Computed values

Bi2Ti2Cr2O11 (C2/m) was studied in PBE+U, where its cell volume per atom equals 12 Å³ per atom.
When Bi2Te3 (R-3m) is measured, the volume is 33.87 Å³/atom (diffraction). Bi2Te3 (R-3m, rhombohedral) was studied in GFN1-xTB (tight binding), where its cell volume per atom equals 30 Å³ per atom.
ordered Ba0.5Sr0.5Au5 (P6/mmm, hexagonal) (+1.6% uniaxial strain parallel to [0001]) was studied in PET-MAD-S 1.6 (machine-learned potential), where its cell volume per atom equals 22 Å³ per atom.
Within PET-OMat-S (machine-learned potential), stannite Cu2MnSnS4 (I-42m) (-0.75% biaxial strain in the (100) plane) is found to have a cell volume per atom of 20 Å³ per atom.
Measurements on LaScO3 (Pnma) at ambient pressure find a volume of 13.31 Å³/atom (diffraction). Within MACE-MPA-0 (machine-learned potential), LaScO3 (P3m1) (at 6 GPa) is found to have a cell volume per atom of 14 Å³ per atom.
LuScTa2O8 (Cm, monoclinic) was studied in PBEsol, where its cell volume per atom equals 13 Å³ per atom.
Within PBE, Sr2PtO2S2 (Imm2) (-0.5% uniaxial strain along [001]) is found to have a cell volume per atom of 19 Å³ per atom.
Experimentally, LiInSn (F-43m) has a volume of 24.80 Å³/atom (diffraction). Within PBEsol, half-Heusler LiInSn (F-43m) is found to have a cell volume per atom of 25 Å³ per atom.